{"compound": "CsSm2CuSe4", "space_group": "Cmcm", "method": "r2SCAN+rVV10", "remark": "4f moments left out", "net magnetic moment [μB/atom]": 0.00}
{"compound": "Hf₂Te", "space_group": "C2/m, #12", "method": "vdW-DF-cx", "formation energy [eV/atom]": -0.53}
{"compound": "FeSi-type RhSi", "system": "(110) surface plane", "method": "PBEsol", "work function [eV]": 5.04}
{"compound": "NdAsO4", "space_group": "P21/c", "method": "r2SCAN", "volume [Å³/atom]": 13.3}
{"compound": "CdGa₄Sb₄Se", "space_group": "Imm2, #44", "method": "rev-vdW-DF2", "volume [Å³/atom]": 29.4}
{"compound": "ilmenite-type ZnGeO3", "space_group": "R-3", "method": "HSE06", "calculated least direct gap [eV]": 4.56, "calculated band gap with spin-orbit coupling [eV]": 4.37}
{"compound": "tapiolite-(Mn) (MnTa₂O₆)", "method": "HSE06", "remark": "with a line 88% as strong at 279 cm⁻¹", "frequency of the strongest infrared line in HSE06 [cm⁻¹]": 207}
{"compound": "chalcopyrite CuAlS₂", "space_group": "I-42d, #122", "measured": "density 3.47 g/cm³ (chalcopyrite)", "method": "r2SCAN", "density [g/cm³]": 3.50, "energy above competing phases [meV/atom]": -64, "cohesive energy [eV/atom]": 4.32}
{"compound": "CsAu3Ga2", "space_group": "Pnma", "measured": "volume 22.58 Å³/atom (293 K, diffraction)", "method": "r2SCAN", "volume [Å³/atom]": 22.9}
{"compound": "WGe₂", "space_group": "I4/mmm, #139", "measured": "density 12.1 g/cm³ (MoSi2 type, X-ray density, Ge-rich limit of homogeneity range, X-ray powder diffraction)", "method": "r2SCAN", "density [g/cm³]": 12.10, "energy above competing phases [meV/atom]": 129, "cohesive energy [eV/atom]": 5.11, "states at Fermi level [per eV per atom]": 0.20}
{"compound": "Y₂ZrN₃", "space_group": "P-3m1, #164", "method": "r2SCAN", "shear modulus [GPa]": 147, "Young's modulus [GPa]": 354}
{"compound": "Ca₂CuFeO₃Se", "space_group": "P4/nmm, #129", "method": "r2SCAN", "net magnetic moment [μB/atom]": 0.00}
{"compound": "Tm₄ZrN₅", "space_group": "C2/m, #12", "system": "(101) surface plane", "method": "r2SCAN", "surface energy [J/m2]": 1.37}
{"compound": "BaZnIn", "space_group": "Pnma, #62", "system": "spin-orbit: if heavy", "method": "r2SCAN", "logarithmic mean energy of the phonons that couple in r2SCAN, with any correction for spin-orbit coupling [meV]": 7.7, "London penetration depth without defects in r2SCAN, with any correction for spin-orbit coupling [nm]": 82, "coherence length without defects in r2SCAN, with any correction for spin-orbit coupling [nm]": 90, "spread of the superconducting gap over the Fermi surface in r2SCAN, with any correction for spin-orbit coupling [%]": 27, "product of λ and the phonons' mean square energy in r2SCAN, with any correction for spin-orbit coupling [meV²]": 70, "depairing current density without defects [MA/cm²]": 16.8}
{"compound": "BaAu₃Bi₃", "space_group": "P6₃/m, #176", "method": "r2SCAN", "density [g/cm³]": 11.21, "energy above competing phases [meV/atom]": 21, "cohesive energy [eV/atom]": 3.11, "states at Fermi level [per eV per atom]": 0.28}
{"compound": "KCrO₃F", "space_group": "P1, #1", "method": "r2SCAN", "formation energy [eV/atom]": -2.19}
{"compound": "InAl7As8", "space_group": "F-43m", "system": "temperature: 300, mass of: In, mass: 27.0", "method": "Boltzmann equation in r2SCAN+rVV10, with In's mass set to 27", "mean lattice thermal conductivity at 300 K by the Boltzmann equation in r2SCAN, with one element's mass changed [W/(m K)]": 60.65, "lattice thermal conductivity in its best direction at 300 K by the Boltzmann equation in r2SCAN, with one element's mass changed [W/(m K)]": 60.65, "lattice thermal conductivity in its worst direction at 300 K by the Boltzmann equation in r2SCAN, with one element's mass changed [W/(m K)]": 60.65, "ratio of the best direction's lattice thermal conductivity to the worst's at 300 K by the Boltzmann equation in r2SCAN, with one element's mass changed": 1.00, "mean lattice thermal conductivity with one isotope of each element at 300 K by the Boltzmann equation in r2SCAN, with one element's mass changed [W/(m K)]": 60.70, "mean width of the phonons, as a share of their frequency, at 300 K by the Boltzmann equation in r2SCAN, with one element's mass changed [%]": 0.27}
{"compound": "La4Sb2O9", "space_group": "P1", "method": "r2SCANh, of the electrons alone, at long wavelengths", "birefringence": 0.068, "refractive index": 1.904}
{"compound": "Bi₈S₃", "space_group": "R-3m, #166", "method": "rev-vdW-DF2", "net magnetic moment [μB/atom]": 0.00}
{"compound": "Ni₅As₂O₁₀", "space_group": "P-1, #2", "system": "temperature: 300", "method": "Boltzmann equation in PET-OMat, on a structure that the potential relaxed and DFT didn't", "mean width of the phonons, as a share of their frequency, at 300 K by the Boltzmann equation in a learned potential [%]": 9.53}
{"compound": "PbOsO₃", "space_group": "Fd-3m, #227", "method": "r2SCAN", "volume [Å³/atom]": 13.8}
{"compound": "ScZr₂N₃", "space_group": "I4/mmm, #139", "system": "(110) surface plane", "method": "r2SCAN", "surface energy [J/m2]": 1.56}
{"compound": "CaCoSiN", "space_group": "P4/nmm", "method": "r2SCAN", "formation energy [eV/atom]": -0.91}
{"compound": "CaAg₂Ge₂", "space_group": "I4/mmm, #139", "method": "r2SCAN", "formation energy [eV/atom]": -0.33}
{"compound": "rocksalt HgPo", "system": "(311) surface plane", "method": "r2SCAN", "surface energy [J/m2]": 0.18}
{"compound": "KNaLaTaO5", "space_group": "P4/nmm", "system": "(112) surface", "method": "r2SCAN", "surface energy [J/m2]": 0.72}
{"compound": "AuCrO₄", "space_group": "P-1, #2", "method": "Boltzmann equation in r2SCAN+U", "remark": "without scattering by spins", "ratio of the best direction's lattice thermal conductivity to the worst's at 300 K by the Boltzmann equation in r2SCAN+U": 2.47, "lattice thermal conductivity in its worst direction at 300 K by the Boltzmann equation in r2SCAN+U [W/(m K)]": 6.13, "mean lattice thermal conductivity in r2SCAN+U at 300 K [W/(m K)]": 11.42}
{"compound": "Ni₂FeSbO₆", "space_group": "R3, #146", "method": "r2SCAN+U, with HSE06's ε∞", "highest vibration at Γ, with the longitudinal shift [cm⁻¹]": 695}
{"compound": "MgAlCrO₄ spinel", "space_group": "Imma, #74", "method": "HSE06", "remark": "without scattering by spins", "lattice thermal conductivity along a at 300 K by the Boltzmann equation in HSE06 [W/(m K)]": 38.43, "lattice thermal conductivity along b at 300 K by the Boltzmann equation in HSE06 [W/(m K)]": 44.69, "lattice thermal conductivity along c at 300 K by the Boltzmann equation in HSE06 [W/(m K)]": 43.17, "mean lattice thermal conductivity with one isotope of each element at 300 K by the Boltzmann equation in HSE06 [W/(m K)]": 42.73, "lattice thermal conductivity in its best direction at 300 K by the Boltzmann equation in HSE06 [W/(m K)]": 44.69}
{"compound": "Mg₂VO₃", "space_group": "I4/mmm, #139", "system": "temperature: 300", "method": "Boltzmann equation in r2SCAN", "mean width of the phonons, as a share of their frequency, at 300 K by the Boltzmann equation in r2SCAN [%]": 0.81, "share of the lattice thermal conductivity that is tunnelling between modes at 300 K by the Boltzmann equation in r2SCAN [%]": 1.21}
{"compound": "Hg2Cd2ZnSe5", "space_group": "C2", "method": "r2SCAN+rVV10", "shear modulus [GPa]": 16, "Young's modulus [GPa]": 44}
{"compound": "Fe₃Ni₆Zn", "space_group": "P2₁/m, #11", "method": "r2SCAN", "largest atomic moment [μB]": 3.08, "magnetisation [T]": 1.29, "size of the spin polarisation at Fermi level [%]": 50, "lead of parallel spins over the best other order [meV per magnetic atom]": 20}